DFT (PBEsol) predicts that Hg6MgZnS6Se2 [Cm, monoclinic] has a cell volume per atom of 25.1 A^3/atom.
DFT (r2SCAN) gives a Sn atom occupying a Si lattice site in TiGeSi [F222, orthorhombic] (on 1 of 12 sublattice sites) an a of 4.938 angstrom, a lattice constant b of 8.488 angstrom, a cell parameter along the c axis of 8.694 angstrom, a doped-site bond distance d_avg, averaged over the 10 nearest neighbours of 2.823 angstrom and a volume change per atom of 2.010 %.
DFT (PBE) gives a neutral Sb-on-P antisite defect in Ga2PSb [R3m, rhombohedral] (28-atom supercell) an average displacement of first-nearest-neighbor atoms away from the defect site of 0.208 angstrom and a largest displacement of a host atom of 0.238 angstrom.
MACE-MPA-0 (machine-learned potential) gives Cu2NiSn [Cmcm, orthorhombic] a cell volume per atom of 13.8 A^3/atom. Measurements on Cu2NiSn (Fm-3m) find a volume of 13.26 Å³/atom (diffraction).
DFT (PBEsol) gives a neutral Ba-on-K antisite defect (next to 3 Ba, 7 K and 4 Rb) in Rb2K3Ba3 [Pmma, orthorhombic] (32-atom supercell) an average displacement of first-nearest-neighbor atoms away from the defect site of -0.009 angstrom and a largest displacement of a host atom of 0.672 angstrom.
PET-OMat-S+D3(BJ) (machine-learned potential) gives an Ag atom occupying a Zn lattice site in ilmenite-type zinc metagermanate [R-3, rhombohedral] (on 1 of 8 sublattice sites) a ΔE_sub of 3.73 eV.
PBE0@PBE gives a nanosheet of Bi4SeTe5 [Pm, monoclinic] (number of layers: 1) (remark: doubtful) an IP of 6.19 eV.
PET-OMat-S (machine-learned potential) predicts that the (110) surface of V5S4 [I4/m] (12.5 Å film) has a surface formation energy of 0.73 J/m².
PET-OMAD-S (machine-learned potential) gives In5As2Sb3 [I-4m2, tetragonal] a G_VRH of 21.66 GPa, an aggregate Young's modulus Y (VRH) of 56.13 GPa, a second-order elastic constant C11 of 79.51 GPa, a second-order elastic constant C12 of 22.27 GPa, a second-order elastic constant C13 of 36.41 GPa and a second-order elastic constant C33 of 63.25 GPa.
DFT (PBEsol) gives InPbTe2 [P4/mmm, tetragonal] a formation energy of -0.29 eV per atom.
DFT (PBEsol) gives monoclinic calcium acetylide-II a cell volume per atom of 15.6 A^3/atom. Experimentally, CaC2 (P-1) has a volume of 16.32 Å³/atom (diffraction).
DFT (PBE) gives cobalt metal [Fd-3m, cubic] a cell volume per atom of 11.5 A^3/atom. Experiment gives Co (Fm-3m) a volume of 11.13 Å³/atom (diffraction).
DFT (r2SCAN) predicts that Br substituting for S (site 4 of 4) in 6R-TaS2 [R3m] (1 in 16) (remark: doubtful: it includes the strain energy of another functional's geometry) has a ΔE_sub of -0.18 eV.
PET-MAD-S 1.6 (machine-learned potential) gives the (10-10) surface of indium monobismuthide [P6_3/mmc, hexagonal] (7.2 Å thin film) a surface formation energy of 0.26 J/m².
DFT (r2SCAN) gives a nanosheet of aluminium nitride a CBM depth below vacuum of 2.14 eV.
PET-OMat-S (machine-learned potential) predicts that a neutral S vacancy in CdMnSSe [R3m, rhombohedral] (32-atom supercell, referenced to the pure elements) has a formation energy of 2.34 eV.
DFT (LDA) predicts that the (010) surface of TiIrO4 [Cmmm, orthorhombic] (9.8 Å thin film) has a vacuum work function of 6.32 eV.
DFT (r2SCAN) gives a neutral Ti vacancy in titanium monohydride [Fm-3m, cubic] (H-rich limit, 54-atom supercell) a formation energy of 1.03 eV.
DFT (PBE) gives Hf7ZrC8 [P4/mmm, tetragonal] a second-order elastic constant C33 of 508.5 GPa, a second-order elastic constant C44 of 171.0 GPa and a polycrystalline Poisson's ratio ν (Hill average) of 0.195.
DFT (PBE) predicts that Zr8CN7 [Fm-3m, cubic] has a cell volume per atom of 12.3 A^3/atom.
PBE+D3(BJ) gives a neutral Cs vacancy in caesium silver indium chloride double perovskite (30-atom supercell) (remark: doubtful) a net spin magnetic moment per cell of 0.183 μB and a maximum local spin moment of 0.058 μB.
PBE+D3(BJ) gives a nanosheet of PbSn3O4 [Amm2, orthorhombic] (number of layers: 1) a direction-averaged hole mass mh (harmonic mean) of 4.441 m_0.
DFT (PBEsol) predicts that RbNa3Li4O4 [Pm, monoclinic] has a θD from the mean sound velocity of 403.8 K.
DFT (r2SCAN) predicts that the (11-20) surface of RbYS2 [R-3m, rhombohedral] (4.1 Å thin film) has a computed energy band gap of 3.49 eV. Experimentally, RbYS2 (R-3m) has a band gap of 4.04 eV (doped, band edge in photoluminescence excitation).
r2SCAN+rVV10 gives a sheet of WSTe [R3m] (3 layers) a computed energy band gap of 0.00 eV.
DFT (PBEsol) gives the (010) surface of VTaO4 [Cmmm] (10.0 Å film) a mean density of states in a window of roughly ±0.2 eV centred on EF of 0.538 states/eV per atom, an electron spin polarization in an energy window around EF of 88.80 % and a maximum local spin moment of 1.335 μB.
optB88-vdW gives the (11-20) surface of GaAlBi2 [P3m1] (6.7 Å film) a computed energy band gap of 0.39 eV.
RPBE predicts that the (010) surface of sodium metathioborate [P2_1/c, monoclinic] (8.2 Å thin film) has a computed energy band gap of 2.19 eV.
DFT (PBEsol) gives the (100) surface of TeSe [C2, monoclinic] (16.5 Å thin film) an IP of 5.35 eV.
r2SCAN+rVV10 gives the (010) surface of PtNiSi2 [Pmc2_1, orthorhombic] (17.4 Å thin film) a vacuum work function of 4.77 eV.
DFT (PBE) predicts that the (110) surface of CoPt2Ni [Pmmm, orthorhombic] (6.5 Å thin film) has an average distance from each atom to its closest neighbor of 2.603 angstrom, a z_max − z_min of the slab's atomic positions of 4.321 angstrom and a minimum nearest-neighbour distance of 2.588 angstrom.
DFT (PBE) gives cobalt monoaluminide [R-3m, rhombohedral] a net magnetization of 0.67 μB per atom.